Q: What does r2SCAN give for hexagonal yttria (P-3m1, trigonal)?
A: The length of lattice vector a is 3.656 Å, the c-axis lattice parameter is 5.847 Å, the calculated density is 5.542 g/cc, the mean nearest-neighbour distance is 2.270 Å, the shortest Y–X distance (X in the first shell) is 2.197 Å and the maximum distance from Y to its first-shell neighbors is 2.565 Å.
In the lab, Y2O3 (cubic, Ia-3) shows a density of 5.03 g/cm³ (theoretical density).

Q: What does LDA give for ZrSSe (P21/m) (remark: doubtful: the gap is so narrow that the bands may be crossed or inverted)?
A: The calculated minimum direct energy gap is 0.418 eV.

Task: estimate the r2SCAN+rVV10 result for FMnSe (P3m1, trigonal).
Answer: formation energy from the elements -1.6 eV per atom

Q: What does r2SCAN+D3(BJ) give for PtSe3TaTe (Cm, monoclinic) (-1.2% biaxial strain in the (100) plane) (remark: without LO-TO splitting)?
A: The highest-frequency Γ mode without LO–TO splitting is 265 cm⁻¹.

Q: What does LAK give for ordered Mg0.25Zn0.25Cd0.5Se (Cm, monoclinic)?
A: The calculated energy gap is 2.0 eV.

Task: estimate the PBEsol result for Ag3NiPd (P2/m, monoclinic) (at 16 GPa).
Answer: length of lattice vector a 4.672 Å, lattice parameter b 2.701 Å, c-axis lattice parameter 10.99 Å, calculated density 11.82 g/cc, mean nearest-neighbour distance 2.619 Å and shortest Ag–X distance (X in the first shell) 2.569 Å

Q: What does TM give for L21 GaRu2V?
A: The average volume per atom is 13 Å3/atom.

Q: What does PBEsol give for GeSc2Se4 (Fd-3m, cubic) (remark: doubtful)?
A: The average ε∞ is 16.74, the lattice thermal conductivity at 300 K, averaged over x, y and z is 1.873 W/mK, the Tr(κL)/3 at 300 K with zero isotopic mass variance is 1.888 W/mK and the static refractive index n(0) averaged over directions is 4.091.

Q: What does BEEF-vdW give for α-AgGaO2 (R-3m) (+1.5% uniaxial strain along [1-100])?
A: The average volume per atom is 13 Å3/atom.
Experiment gives unstrained AgGaO2 (Pna21) a volume of 13.59 Å³/atom (293 K, diffraction).

Q: What does MACE-MPA-0 (machine-learned potential) give for AgBiCaSr (F-43m, cubic)?
A: The lowest optical-branch frequency at the BZ center (negative for an imaginary mode) is 59.74 cm⁻¹.

Task: estimate the PBEsol result for B8MnW3 (Fmmm, orthorhombic) (remark: not the ground state).
Answer: formation energy from the elements -0.2 eV per atom

Q: What does HISS give for HfNiRhIn (F-43m)?
A: The calculated energy gap is 0.0 eV.

Q: What does MS-B86bl give for InAl4SbAs4 (Imm2)?
A: The average electron effective mass is 0.14 m_0.

Q: What does r2SCAN give for BeTe4Zn3 (I-42m, tetragonal) (+2% biaxial strain in the (001) plane)?
A: The static k value is 10.

Q: What does HSE06 give for ordered Mg0.25Zn0.75Se0.5Te0.5 (P3m1, trigonal) (-1.2% biaxial strain in the (0001) plane)?
A: The calculated energy gap is 1.6 eV.

Task: estimate the r2SCAN result for ordered Ba0.5Sr1.5SnTe3 (Cm, monoclinic).
Answer: formation energy from the elements -1.4 eV per atom

Q: What does AFQMC give for ordered In0.25Al0.75P (Amm2, orthorhombic)?
A: The cohesive energy is 4.074 eV per atom.

Q: What does SG4 give for AgAl7 (Cmmm, orthorhombic) (on the lattice of CuAl7)?
A: The DOS within ~0.2 eV of EF is 0.328 states/eV per atom.

Task: estimate the HSE06 result for WAg3 (Pmmm).
Answer: polycrystalline shear wave velocity 1.905 km/s and Debye temperature from elastic constants 248.3 K

Task: estimate the PET-MAD-S 1.6 (machine-learned potential) result for MgPo (magnesium polonide) (F-43m, cubic) (remark: without LO-TO splitting).
Answer: highest-frequency Γ mode without LO–TO splitting 225 cm⁻¹

Q: What does AM05 give for CHf3N3Ta (Pm-3m, cubic)?
A: The average volume per atom is 11 Å3/atom.

Task: estimate the MS-PBEl result for Au2Nb (P6/mmm, hexagonal) (at 4 GPa).
Answer: DOS within ~0.2 eV of EF 0.294 states/eV per atom and average vF 6.800 10⁵ m/s

Q: What does SevenNet-0 (machine-learned potential) give for Al2FeIn (I4/mmm, tetragonal)?
A: The C44 is 23.72 GPa and the Poisson's ratio νH in the Hill approximation is 0.398.

Q: What does PBEsol give for CaPdO3 (P63mc) (remark: doubtful: the cell is unstable against strain in DFT)?
A: The C11 is 86.79 GPa, the C12 is 21.73 GPa, the C13 is 18.38 GPa, the C33 is 250.7 GPa and the C44 is -41.92 GPa.

Q: What does r2SCAN give for Mg5S3Se2 (I-4m2)?
A: The average electron effective mass is 0.25 m_0.

Q: What does PBEsol give for Ni4N (Pm-3m) (+1.2% biaxial strain in the (001) plane)?
A: The lowest optical-branch frequency at the BZ center (negative for an imaginary mode) is 115.0 cm⁻¹.

Task: estimate the r2SCAN+D3(BJ) result for Pt2S3Se3Ta (P3m1, trigonal) (-0.8% uniaxial strain along [1-100]).
Answer: length of lattice vector a 3.544 Å, c-axis lattice parameter 16.91 Å, calculated density 8.126 g/cc, mean nearest-neighbour distance 2.457 Å, shortest Pt–X distance (X in the first shell) 2.394 Å and maximum distance from Pt to its first-shell neighbors 2.473 Å

Task: estimate the PBEsol result for L12 Fe3Pt (Pm-3m) (+1.2% biaxial strain in the (110) plane).
Answer: average volume per atom 13 Å3/atom
Measurements on unstrained Fe3Pt (Pm-3m) find a volume of 12.97 Å³/atom (diffraction).

Task: estimate the GW (G₀W₀@HSE06) result for ordered In0.5Al0.5N (R3m, rhombohedral) (-1.6% biaxial strain in the (10-10) plane).
Answer: calculated energy gap 2.4 eV
Experimentally, In0.5Al0.5N (alloy, wurtzite, P63mc) has an optical gap of 2.56 eV (film, sputtered on sapphire, degenerate n-type 10^20-10^21 cm-3, Burstein-Moss shifted).

Q: What does HSE06 give for HfGeO4 (hafnium germanate) (I-4m2, tetragonal)?
A: The calculated energy gap is 4.8 eV.

Task: estimate the PBEsol result for Ba2BeN2 (I4/mmm, tetragonal) (+0.75% uniaxial strain along [100]) (remark: doubtful).
Answer: static k value 46

Task: estimate the PBEsol result for AgCl7Cs2 (I4/mmm, tetragonal) (+1.6% uniaxial strain along [001]) (remark: without LO-TO splitting).
Answer: highest-frequency Γ mode without LO–TO splitting 354 cm⁻¹